First-principles data

compound; space group; system; experimental value; method; result
wurtzite AsIn; P63mc, hexagonal; -3% biaxial strain parallel to (0001); AsIn (wurtzite, P63mc): band gap = 0.48 eV (nanostructure, 10 K, polarized photocurrent spectroscopy); revPBE; calculated E_g 0.00 eV
NaCl-type SeSn; -; -; SeSn (orthorhombic distorted rock salt): band gap = 0.9 eV (300 K, indirect); LDA+SOC; calculated E_g 0.21 eV
GePtRuSi; P4mm, tetragonal; -; -; PBE; "mean density of states in a window of roughly ±0.2 eV centred on E_F 0.405 states/eV per atom; average v_F 4.443 10⁵ m/s"
AlAsBiP; P3m1, trigonal; in the InAlPAs lattice; -; MACE-MPA-0 (machine-learned potential); lowest ω_opt(Γ) (< 0 if imaginary) -44.47 cm⁻¹
Ge5SnSiC5; Pm; +1% uniaxial strain along [010]; -; MACE-MPA-0 (machine-learned potential); "E(ε) − E(0) 0.578 meV/atom; σ (uniaxial, tension positive) 1.244 GPa"
Ni; Fm-3m; -; C12 = 150 GPa (10 MHz pulse-echo), C44 = 118 GPa (fcc, single crystal, 298 K), ordered moment = 0.6 μB (for Ni, reduced to saturation at 0 K), Poisson's ratio = 0.31 (fcc, 298 K), longitudinal speed of sound = 5.63 km/s (293 K, isotropic solid), transverse speed of sound = 3 km/s (isotropic); PBEsol; "elastic constant C12 183.1 GPa; elastic constant C44 145.8 GPa; largest local spin magnetic moment μ_spin 0.644 μB; Poisson's ratio ν_H in the Hill approximation 0.299; polycrystalline P-wave velocity 6.228 km/s; transverse sound velocity v_t of the polycrystalline aggregate 3.332 km/s"
BaO2Zn; P3121, trigonal; -; volume = 16.84 Å³/atom (diffraction); MACE-MPA-0 (machine-learned potential); cell volume per atom 17.6 Å³/atom
CGeSi2; P-4m2, tetragonal; -; -; r2SCAN; lowest ω_opt(Γ) (< 0 if imaginary) 167.3 cm⁻¹
BiS3Sb; -; 2D slab, ε_biax = +0.8% in plane; -; PBE; "average nearest-neighbor distance 2.762 Å; vertical height h between the lowest and highest atoms 6.523 Å; shortest Bi nearest-neighbour distance 2.743 Å; longest Bi–neighbour distance in the first coordination sphere 2.996 Å"
MnTe; -; sheet; -; PBE; net magnetization 0.74 μB per atom
IK3S; R3, rhombohedral; -; -; WC; calculated smallest direct gap 1.845 eV
I6PbRb2Sn; P4/mmm, tetragonal; -; -; HSE06@PBE; calculated smallest direct gap 1.295 eV